Mo2S3Se in Pmn21, neutral Se vacancy, 24-atom cell / GFN1-xTB (tight binding) (remark: doubtful: it relaxed to a cell whose proportions differ from the given one's by over 8%) / calculated largest spacing between adjacent energy levels near the Fermi level: 0.465 eV / calculated energy separation between the highest filled and lowest empty states: 0.465 eV; vs experimental value: Mo2S3Se (alloy, P63/mmc): optical gap = 1.79 eV (1 layer, photoluminescence)
Ge3SiO8 in Immm, neutral O vacancy (V(O)) (site 1 of 3), 36-atom supercell, referenced to the pure elements / PBE / E_f: 4.28 eV
wurtzite ZnSe in P63mc, neutral Se vacancy, 36-atom cell / PBEsol / mean outward relaxation of the nearest neighbours around the defect: -0.315 Å / displacement d_max of the most displaced host atom: 0.742 Å
Zr2CoNiSi4 in Pm / LDA / mean density of states in a window of roughly ±0.4 eV centred on EF: 0.403 states/eV per atom
InAlO3 in P63/mmc, neutral native Al interstitial (Al(i)), 30-site supercell / LDA (remark: doubtful) / total spin moment ms of the cell: 0.023 μB / largest on-site spin moment: 0.002 μB
SnGeS2Se2 in P2/m, two-dimensional (2D) nanosheet, 3 layers thick / PBE+D3(BJ) / calculated minimum direct band gap: 0.351 eV
TiAl2 in Cmmm, (010) surface, 18.2 Å film / PBEsol (remark: doubtful: it includes the strain energy of another functional's geometry) / surface energy γ: 1.76 J/m^2
Al3Sc4N7 in C2/m / PBEsol (remark: doubtful) / conduction-band effective mass: 0.34 m_0
CuGaSiO4 in Cc, Pb on the Cu site (Pb(Cu)), 1/6 substitution / PBE / substitution energy E_sub: -0.04 eV
Bi4S3Te3 in C2/m, sheet, 2 layers / HSE06 / CBM depth below vacuum: 4.88 eV
TiMoCu2 in Pmn21 / PBEsol / mean density of states in a window of roughly ±0.2 eV centred on EF: 1.127 states/eV per atom
CoCrSi2 in P21, (001) surface, 9.0 Å film / r2SCAN / mean density of states in a window of roughly ±0.2 eV centred on EF: 0.448 states/eV per atom / spin polarisation in the vicinity of the Fermi level: -5.15 % / largest on-site spin moment: 2.950 μB
Sc3In2GaN6 in R3 / PBEsol / formation energy: -1.02 eV/atom
In2AlGaO6 in R3 / r2SCAN / calculated Eg: 2.83 eV
InSc3N4 in Pmm2, +2% in-plane biaxial strain, (001)-oriented (hexagonal parent {10-10}) / r2SCAN / calculated largest spacing between adjacent energy levels near the Fermi level: 1.786 eV / calculated energy separation between the highest filled and lowest empty states: 1.786 eV
Ga2AlAs3 in P3m1, neutral antisite Al on the Ga sublattice (Al(Ga)) (site 2 of 2), 24-atom supercell, referenced to the pure elements / revPBE (remark: doubtful: it includes the strain energy of another functional's geometry) / E_f: -0.29 eV